First-principles data

With PET-OMAD-S (machine-learned potential), we obtain for the (11-20) surface of HfZrBiSb (space group P-3m1) (10.3 Å film) a surface energy of 1.15 J/m2.
Calculations on the point defect Zn_Co in Heusler TaCo₂Al (1 in 16) with r²SCAN (remark: doubtful: the average over energy may be far from the value at the Fermi level itself, and can even change the other way) yield a density of states within about 0.4 eV of the Fermi level of 0.226 states/eV per atom and a spin polarisation near the Fermi level of 60.69 %.
Calculations on the neutral point defect v_Si (next to 4 Sn) in monoclinic Sn₅Ge₄Si₃ (space group Pm, no. 6) (24-atom cell, from the pure elements) with MS-B86bl (remark: doubtful: it includes the strain energy of another functional's geometry) yield a defect formation energy of 0.54 eV.
Calculations on the neutral point defect v_Co (site 2 of 4) in rhombohedral Sc₃ZrCo₈ (space group R3m, no. 160) (36-atom cell, from the pure elements) with SevenNet-l3i5 (machine-learned potential) yield a defect formation energy of 1.61 eV.
With HSE12, we obtain for the point defect Mo_Ti (6-fold site) in cubic Ti₂Ni (space group Fd3̄m, no. 227) (1 in 16) a density of states within about 0.4 eV of the Fermi level of 0.406 states/eV per atom.
With HSEsol, we obtain for a two-dimensional structure of tetragonal YBiO₂I₂ (space group P4mm, no. 99) (1 layer) (remark: doubtful) an ionization energy of 6.81 eV.
With DD-r2SCANH, we obtain for NaSrCuF6 (space group P312) a computed gap between filled and empty levels of 7.563 eV and a largest spin moment on one atom of 1.469 μB.
Calculations on S substituting for As (site 4 of 4) in Al2PAs (space group P1) (1 in 8) with r²SCAN yield a lattice constant a of 3.924 Å, a lattice constant b of 6.820 Å, a lattice constant c of 13.42 Å, a mean distance from the doped site to its 4 nearest neighbours of 2.442 Å and a change in volume per atom of -0.789 %.
Calculations on tetragonal Zr₂TaGe₂ (space group P4/mbm, no. 127) with PET-OMat-S (machine-learned potential) yield an energy of formation of -0.73 eV/atom.
Calculations on the point defect Sb_Pb in hexagonal CeAgPb (space group P6₃mc, no. 186) (1 in 12) with PBEsol yield a density of states within about 0.4 eV of the Fermi level of 2.544 states/eV per atom, a spin polarisation near the Fermi level of 77.21 %, a net spin moment of the cell of 12.89 μB and a largest spin moment on one atom of 0.970 μB.
With r²SCAN, we obtain for the (10-10) surface of GdPdIn (space group P-62m) (6.6 Å film) a density of states within about 0.2 eV of the Fermi level of 0.696 states/eV per atom, a spin polarisation near the Fermi level of 27.36 % and a largest spin moment on one atom of 7.319 μB.
Calculations on the point defect Zn_Fe (13-fold site) in epsilon-Fe₅Al₈ (1 in 10) with WC yield a density of states within about 0.4 eV of the Fermi level of 0.565 states/eV per atom, a spin polarisation near the Fermi level of -44.47 %, a net spin moment of the cell of 11.27 μB and a largest spin moment on one atom of 1.772 μB.
With PBEsol, we obtain for tetragonal BaAg₂Zn₂ (space group I4/mmm, no. 139) a lowest optical phonon at the zone centre (negative if imaginary) of 37.43 cm⁻¹.
With r²SCAN, we obtain for the (101) surface of RaMnSbF (space group P4/nmm) (8.2 Å film) (remark: not the ground state) a net moment of 1.23 μB/atom.
Calculations on trigonal Au₇In₆Sb₂(0001) (space group P3̄m1, no. 164) (18.7 Å film) with SOGGA yield a work function of 3.89 eV.
With r²SCAN, we obtain for the point defect Pb_Sb (site 2 of 2) in tetragonal La₈Sb₅Te (space group I4̄, no. 82) (1 in 10) a lattice constant a of 9.720 Å, a lattice constant c of 9.750 Å, a mean distance from the doped site to its 8 nearest neighbours of 3.393 Å and a change in volume per atom of 0.543 %.
Calculations on trigonal SrScPt₂Ga₂(101̄0) (space group P3̄m1, no. 164) (11.4 Å film) with HSE06 yield a work function of 4.06 eV.
Calculations on the (11-20) surface of InAl3PAs3 (space group R3m) (10.1 Å film) with HSE06 yield an ionization energy of 5.78 eV.
With AM05, we obtain for the neutral point defect v_Al (site 2 of 3) in monoclinic CoPtNi₃Al₃ (space group Pm, no. 6) (24-atom cell) a density of states within about 0.4 eV of the Fermi level of 0.742 states/eV per atom.
In the lab, Cu2ZnGeSe4 (I-42m) shows a volume of 21.73 Å³/atom (diffraction). With PBEsol+D3(BJ), we obtain for monoclinic Cu₂ZnGeSe₄ (CZGeSe) (space group C2, no. 5) a volume of 21.4 Å³/atom.
With vdW-DF-cx, we obtain for a two-dimensional structure of monoclinic InGa₂Te₃ (space group C2/m, no. 12) (1 layer) a computed band gap of 1.49 eV.
Calculations on monoclinic SrAuSbSe₃(010) (space group P2₁/m, no. 11) (4.0 Å film) with HISS (remark: doubtful: it includes the strain energy of another functional's geometry) yield a surface energy of 0.25 J/m2.
With PBEsol, we obtain for orthorhombic La₆AgAu₃ (space group Amm2, no. 38) a volume of 27.0 Å³/atom.
Calculations on a neutral Cu interstitial in Cd5ZnSeTe5 (space group Cm) (36-atom cell) with HSE06 yield a computed widest gap near the Fermi level of 1.121 eV and a computed gap between filled and empty levels of 0.000 eV.
With PBEsol, we obtain for a (001) slab of MnNi₂ (about 11 Å thick ({100} on the underlying cubic axes), with Fe for the outermost Mn) a work function of 4.87 eV.
With WC, we obtain for the point defect Ge_Ga in a sheet of GaAlSe₃ (1 in 6) (remark: doubtful) an ionization energy of 5.02 eV.
With r2SCAN+rVV10, we obtain for tetragonal Mn₂FePdNi₂(110) (space group P4mm, no. 99) (7.7 Å film) a work function of 4.56 eV.
With HSE06, we obtain for tetragonal Fe₄GaAl₅(110) (space group P4/mmm, no. 123) (4.1 Å film) a net moment of 1.04 μB/atom.
With LDA, we obtain for AlB2PAs2 (space group Imm2) a hole mass (harmonic mean over directions) of 0.263 m_e.
With r2SCAN+SOC, we obtain for the point defect Ge_Ga in trigonal Sr₂RuGa₆ (space group P3̄, no. 147) (1 in 18) a density of states within about 0.4 eV of the Fermi level of 0.396 states/eV per atom.
Calculations on tetragonal IrPt₈(110) (space group I4/mmm, no. 139) (11.7 Å film) with PBEsol yield a density of states within about 0.2 eV of the Fermi level of 1.790 states/eV per atom.
With r²SCAN, we obtain for a neutral Nb vacancy (site 2 of 3) in TaNb3V2C3 (space group P3m1) (36-atom cell) a mean outward shift of the defect site's first shell of neighbours of 0.050 Å and a largest shift of a host atom of 0.080 Å.